Calculated properties

| Formula | Symmetry | Functional | Cell volume per atom [Å³ per atom] | expt. |
|---|---|---|---|---|
| bismuth oxyselenide | I4/mmm, #139 | PET-OMAD-S+D3(BJ) (machine-learned potential) | 17.6 | volume 18.49 Å³/atom (diffraction) |